Calculated properties

PBE predicts that Al2PAs [P3m1] has a unit-cell edge length a of 3.964 Å, a unit-cell edge length c of 6.513 Å, a ρ of 2.995 g/cm³ and a mean nearest-neighbour (NN) spacing of 2.412 Å.
PBEsol gives Cu2ZnSnSe4 [I-42m] (+0.8% biaxial strain in the (001) plane) a unit-cell edge length a of 5.711 Å, a unit-cell edge length c of 11.21 Å, a ρ of 5.696 g/cm³, a mean nearest-neighbour (NN) spacing of 2.426 Å, a min. Se–1NN distance of 2.391 Å and a first-shell Se bond distance (max.) of 2.595 Å. As measured, unstrained Cu2ZnSnSe4 (stannite, I-42m) has a density of 5.67 g/cm³ (298 K). As measured, unstrained Cu2ZnSnSe4 (I-42m) has a = 5.688, c = 11.338 Å (diffraction).
PBE predicts that MnAs2P2 [C2/c] has a unit-cell edge length a of 5.323 Å, a unit-cell parameter b of 11.01 Å, a unit-cell edge length c of 6.239 Å and a conventional-cell β of 112.0 °.
PBE+D3(BJ) predicts that AlB3N2P2 [P3m1] (at 0.5 GPa) has a unit-cell edge length a of 2.699 Å, a unit-cell edge length c of 12.25 Å, a ρ of 3.209 g/cm³, a mean nearest-neighbour (NN) spacing of 1.731 Å, a min. B–1NN distance of 1.546 Å and a first-shell B bond distance (max.) of 1.639 Å.
PBE predicts that NiPt2TiSi4 [Pm] (+1.6% biaxial strain in the (010) plane) has a unit-cell edge length a of 5.615 Å, a unit-cell parameter b of 3.428 Å, a unit-cell edge length c of 6.235 Å, a ρ of 8.428 g/cm³, a mean nearest-neighbour (NN) spacing of 2.431 Å and a min. Ni–1NN distance of 2.374 Å.
PBE gives L10 ZnNi [P4/mmm] (+3% biaxial strain in the (001) plane) a unit-cell edge length a of 2.792 Å, a unit-cell edge length c of 3.135 Å, a ρ of 8.428 g/cm³, a mean nearest-neighbour (NN) spacing of 2.521 Å, a min. Ni–1NN distance of 2.521 Å and a first-shell Ni bond distance (max.) of 2.792 Å. In the lab, unstrained ZnNi (L1_0, P4/mmm) shows a = 2.73, c = 3.19 Å.
PBEsol predicts that TaW2Mo [P2/m] (-2% uniaxial strain along [010]) has a unit-cell edge length a of 2.776 Å, a unit-cell parameter b of 4.397 Å, a unit-cell edge length c of 5.276 Å, a ρ of 16.88 g/cm³, a mean nearest-neighbour (NN) spacing of 2.711 Å and a min. Mo–1NN distance of 2.705 Å.
PBE gives NaLiS2 [P63/mmc] (+1.5% biaxial strain in the (0001) plane) a unit-cell edge length a of 4.243 Å, a unit-cell edge length c of 10.44 Å, a ρ of 1.918 g/cm³, a mean nearest-neighbour (NN) spacing of 2.466 Å, a min. Li–1NN distance of 2.675 Å and a first-shell Li bond distance (max.) of 2.675 Å.
PBE+D3(BJ) predicts that BiF5 [I4/m] (remark: doubtful) has a unit-cell edge length a of 6.673 Å. Measurements on BiF5 (I4/m) find a = 6.565, c = 4.23 Å (tetragonal).
PBE gives NbTaLi2O6 [R3] a unit-cell edge length a of 5.250 Å, a unit-cell edge length c of 14.45 Å, a ρ of 5.541 g/cm³, a mean nearest-neighbour (NN) spacing of 1.960 Å, a min. Nb–1NN distance of 1.901 Å and a first-shell Nb bond distance (max.) of 2.138 Å.
PBE gives HoMn4As2 [P42/mnm] a unit-cell edge length a of 7.348 Å and a unit-cell edge length c of 3.821 Å.
PBE gives Hf2Zr3MoN6 [Cm] (-0.75% biaxial strain in the (100) plane) a unit-cell edge length a of 12.33 Å, a unit-cell parameter b of 3.098 Å, a unit-cell edge length c of 7.663 Å, a ρ of 9.751 g/cm³, a mean nearest-neighbour (NN) spacing of 2.232 Å and a min. Hf–1NN distance of 2.227 Å.